Computed values

When cinnabar (HgS) is calculated with PET-OMat-S+D3(BJ) (machine-learned potential) (remark: doubtful), the mean lattice thermal conductivity at 300 K is 1.015 W/(m K), the lattice thermal conductivity across the c axis at 300 K is 0.890 W/(m K), the lattice thermal conductivity along the c axis at 300 K is 1.265 W/(m K) and the mean lattice thermal conductivity at 300 K with a single isotope of each element is 1.018 W/(m K).
When ZrAuIn (space group F-43m, No. 216) is calculated with HSEsol, the lowest optical phonon at the zone centre (negative if imaginary) is 161.5 cm⁻¹.
We ran r2SCAN on CuAu-ordered GaAlAs2 (space group P-4m2) and found that its energy of formation is -0.5 eV per atom.
When wurtzite CdS is calculated with PET-OMat-S+D3(BJ) (machine-learned potential), the lowest optical phonon at the zone centre (negative if imaginary) is 40.42 cm⁻¹, the mean lattice thermal conductivity at 300 K is 12.93 W/(m K), the lattice thermal conductivity across the c axis at 300 K is 12.24 W/(m K), the lattice thermal conductivity along the c axis at 300 K is 14.29 W/(m K) and the mean lattice thermal conductivity at 300 K with a single isotope of each element is 13.57 W/(m K). In the lab, it shows a thermal conductivity of 16 W/(m K) (300 K), a thermal conductivity of 14 W/(m K) (greenockite, in the basal plane) and a thermal conductivity of 0.2 W/(cm K) (wurtzite, along c).
When Ga2Al3N3P2 (space group R3m, No. 160) (at 7.5 GPa) is calculated with r2SCAN, the density of states within about 0.2 eV of the Fermi level is 0.071 states/eV per atom.
We ran HSE06 on wolframite-type ScTaO4 (ε_[100] = -1%, uniaxial) and found that its theoretical band gap is 5.8 eV.
When Li4AuI2Cl (space group P2/m, No. 10) is calculated with r2SCAN (remark: without LO-TO splitting), the top optical phonon is 354 cm⁻¹.
When AlBr2 (space group C2/m) (on the lattice of GaBr2) is calculated with PBEsol+D4 (remark: doubtful: it relaxed to a cell whose proportions differ from the given one's by over 8%), the theoretical smallest direct gap is 3.222 eV.
When In5GaSb6 (space group C222, No. 21) is calculated with r2SCAN+D3(BJ), the volume is 34 Å³ per atom.
When ordered Mg0.5Cd0.5Te (space group R3m, No. 160) is calculated with r2SCAN, the volume is 35 Å³ per atom.
When GaAlNAs (space group P222_1, No. 17) ((010) in-plane biaxial strain of +2%) is calculated with PBEsol (remark: doubtful), the electron-phonon coupling constant λ is 0.199 and the electrons' mean free path at 300 K is 13.04 nm.
When TiPtSi (space group P-62m) is calculated with r2SCAN, the density is 10.13 g/cm³, the mean distance to the nearest neighbour is 2.492 Å, the lattice constant a is 6.381 Å, the lattice constant c is 3.779 Å and the mean distance from the Pt site to its 12 nearest neighbours is 2.762 Å.